We ran rMS-RPBEl on the (10-10) hexagonal BaMgAu surface in P-62m (7.0 Å film) and found that its workfunction is 2.06 eV. We ran MACE-MPA-0 (machine-learned potential) on the (1 0 0) tetragonal TiRh5Zn2 surface in I4/mmm (7.8 Å film) and found that its γ_surf is 1.98 J m-2. When rhombohedral Ga2SnI6 in R3 is calculated with rVV10, the conduction-band effective mass is 0.41 m₀. When the (1 0 1) tetragonal Ba2La4As3N2 surface in I4/mmm (4.8 Å film) is calculated with r2SCAN, the average nearest-neighbor distance is 2.606 Å, the film thickness measured between the outermost atomic centers is 3.956 Å and the minimum interatomic distance is 2.149 Å. When CaHgBr2 in R-3m is calculated with MS-PBEl, the conduction-band effective mass is 0.49 m₀. When orthorhombic YAlO3 in Pmc21 is calculated with SevenNet-l3i5 (machine-learned potential) (remark: without LO-TO splitting), the highest Γ-point phonon frequency is 754 cm-1. We ran PBEsol on the (1 1 0) tetragonal MgZr2Au3 surface in P4/mmm (8.7 Å film) and found that its γ_surf is 1.40 J m-2. We ran PBEsol on the (11-20) surface of Ba2PtGa in R3m (9.0 Å film) and found that its density of states within about 0.2 eV of the Fermi energy is 0.825 states/eV per atom. When a neutral cobalt-on-molybdenum antisite (site 2 of 2) in hexagonal Mo2Rh3Co3 in P-6m2 (24-atom cell) is calculated with HSE06, the density of states within about 0.4 eV of the Fermi energy is 0.402 states/eV per atom, the degree of spin polarisation around E_F is 14.96 %, the total spin magnetic moment of the cell is 18.47 Bohr magnetons and the largest local magnetic moment (spin contribution) is 2.459 Bohr magnetons. When tetragonal WRu5Al4 in P4/mmm is calculated with HSE06, the computed E_g is 0.00 eV. When cubic Ti3Mn5 in Im-3m is calculated with MACE-MPA-0 (machine-learned potential), the polycrystalline shear modulus in the Voigt-Reuss-Hill approximation is 71.48 GPa, the VRH Young's modulus is 187.7 GPa, the elastic stiffness constant C11 is 283.7 GPa, the elastic stiffness constant C12 is 108.9 GPa, the elastic stiffness constant C44 is 62.47 GPa and the max. Γ phonon freq. (computed cell) is 270.5 cm-1. When the (1 0 0) tetragonal Cs2IrClBr5 surface in I4mm (7.4 Å film) is calculated with HSE06 (remark: doubtful: it includes the strain energy of another functional's geometry), the γ_surf is 0.08 J m-2. We ran HSE12 on the (0 1 0) orthorhombic Zn3In surface in Cmcm (12.6 Å film) and found that its computed E_g is 0.00 eV. When a tellurium-for-sulfur substitution (site 2 of 8) in trigonal MoVSn2S8 in P3m1 (1 in 32) is calculated with SevenNet-l3i5 (machine-learned potential) (remark: doubtful: it includes the strain energy of another functional's geometry), the ΔE_sub is 0.98 eV. When Nb3C in Pmmn is calculated with r2SCAN, the E_f is -0.40 eV/atom. We ran r2SCAN on the (11-20) hexagonal Hf4ZnInC2 surface in P-6m2 (6.5 Å film) and found that its γ_surf is 2.14 J m-2. When monoclinic Sb4AsPTeS3 in Cm is calculated with rev-vdW-DF2, the Sb4As2TeS3–Sb4P2TeS3 mixing energy (Cm endmembers as reference) is 5.818 meV per atom. We ran r2SCAN+SOC on Li substituting for Pd (site 2 of 4) in MgHf2Pd9 in P4/mmm (1 in 18) (remark: doubtful: it includes the strain energy of another functional's geometry) and found that its ΔE_sub is 0.54 eV. We ran PET-OMat-S (machine-learned potential) on Zr4NbC4 in I4/m and found that its volume is 14.1 Å³ per atom. When cubic perovskite CsCdCl3 is calculated with DD-RSH-CAM, the computed largest gap near E_F is 4.972 eV and the computed E_LUMO − E_HOMO is 4.972 eV. In the lab, CsCdCl3 (P63/mmc) shows an optical gap of 4.75 eV (optical absorption). When the (1 0 0) tetragonal SrPt2ZnGe surface in I-4m2 (6.5 Å film) is calculated with PBEsol (remark: doubtful), the density of states within about 0.2 eV of the Fermi energy is 0.439 states/eV per atom. We ran PBEsol on neutral interstitial zinc in hexagonal ScZnIn in P63mc (36-atom cell) and found that its density of states within about 0.4 eV of the Fermi energy is 0.390 states/eV per atom. When La3Fe2B2N3 in I4/mmm is calculated with PBEsol, the E_f is -1.01 eV/atom. We ran r2SCANh on a bismuth-for-tin substitution in tetragonal CdGa2SnAs4 in I-42m (1 in 5) and found that its largest local magnetic moment (spin contribution) is 0.030 Bohr magnetons.